Compound	Space group	System	Theory	Remark	Theoretical minimum direct band gap [eV]	experiment
Cs3Sb2I9	P-3m1	geometry from r2SCAN plus rVV10 nonlocal correlation	B3LYP	-	2.31	-
SnMgSrSe4	Fdd2	-	r²SCAN	-	2.41	-
SnCs2P2Se6	P2_1/c	geometry from r2SCAN plus rVV10 nonlocal correlation	GLLB-SC	-	3.13	band gap 2.06 eV (monoclinic)
wurtz-stannite ZnCu2SiS4	-	structure from r2SCAN relaxation	mTASK	-	2.65	smallest direct gap 3.32 eV (wurtz-stannite, 300 K)
In2Te3	Imm2	geometry from r2SCAN plus rVV10 nonlocal correlation	G₀W₀@HSE06	-	1.30	In2Te3 (F-43m): smallest direct gap 1.14 eV (298 K)
NbCsB2O6	Pmn2_1	structure from r2SCAN relaxation	G₀W₀@r2SCAN	-	6.12	-
Mn7SiO12	I41/acd	-	vdW-DF-cx	-	0.18	-
Mg2Si	Fm-3m	-	GGA-PBE	-	1.83	smallest direct gap 2.17 eV (roughly, at 77 K, by reflectivity)
CoCO3	R-3c	-	PBE+D3	D3 may have made this false	0.61	-
chiolite (Al3Na5F14)	-	-	GGA-PBEsol	-	6.67	-
Co2ZnO4	Fd-3m	-	BEEF-vdW	-	0.88	Co2ZnO4 (Fd-3m): band gap 1.3 eV (film, x-ray photoemission and absorption with optical spectroscopy)
alpha-NbBiO4	-	-	r2SCAN+rVV10	-	3.50	NbBiO4 (P-1): optical gap 3.36 eV (at an unstated temperature, by diffuse reflectance, on a polycrystal)